Task: estimate the GGA-PBEsol result for tetragonal K3Ta2NbO9 [P4/mmm].
Answer: volume 12.7 Å³ per atom

Task: estimate the optB88-vdW result for monoclinic ordered K0.5Li0.5Ta0.5Nb0.5O3 [C2] (in the unit cell of LiAgTaNbO6).
Answer: theoretical direct band gap 3.769 eV

Task: estimate the PBE+D3(BJ) result for trigonal NbWTi2Se8 [P3m1] (P = 6 GPa).
Answer: volume 18.9 Å³ per atom

Q: What does HSE06 give for cubic HfO2 [Fm-3m]?
A: The theoretical direct band gap is 5.421 eV.
In experiments on HfO2 (monoclinic, P21/c), the smallest direct gap is 5.61 eV (powder, 300 K, diffuse reflectance).

Q: What does GFN1-xTB (tight binding) give for tetragonal B2NAs [P-4m2] (uniaxial [001] strain of -1%)?
A: The volume is 9.5 Å³ per atom.

Q: What does optB88-vdW give for tetragonal NbNi9Al2 [P4/mmm] (uniaxial [100] strain of -0.75%) (remark: doubtful)?
A: The density of electronic states g(E) within roughly 0.4 eV on either side of the Fermi level is 0.528 states/eV per atom.

Task: estimate the PET-OMat-S (machine-learned potential) result for rhombohedral NiMnSSe [R3m].
Answer: elastic stiffness constant C44 39.38 GPa, max. Γ phonon freq. (computed cell) 260.9 1/cm, Voigt-Reuss-Hill Poisson ratio ν_VRH 0.293, speed of sound (longitudinal, polycrystalline) 4.678 km/s, isotropic aggregate VS 2.532 km/s and θD from elastic constants 336.6 K

Task: estimate the LDA result for orthorhombic Hf2ZrCN2 [Imm2] (+2% (001) biaxial strain).
Answer: volume 11.9 Å³ per atom

Task: estimate the PET-MAD-S 1.6 (machine-learned potential) result for monoclinic PbSi3CGe3 [Cm].
Answer: ΔHf 0.26 eV/atom

Q: What does r²SCAN give for rhombohedral HgGeO3 [R32]?
A: The lattice parameter a is 5.508 Å, the c-axis length is 13.44 Å, the crystal density is 9.065 g cm⁻³ and the nearest-neighbor distance averaged over all atoms is 1.986 Å.

Q: What does GGA-PBEsol give for EuTiO2S [P4/mmm]?
A: The maximum local spin moment is 6.490 μB.

Q: What does revPBE give for tetragonal ordered Ba0.5Sr0.5ZrO3 [P4/mmm] (remark: doubtful)?
A: The mh* (harmonic average over directions) is 1.288 m_e.